γ-CuBr in F-43m; SevenNet-0 (machine-learned potential); atomic volume 23.1 Å^3/atom; vs observed: volume = 23.03 Å³/atom (diffraction)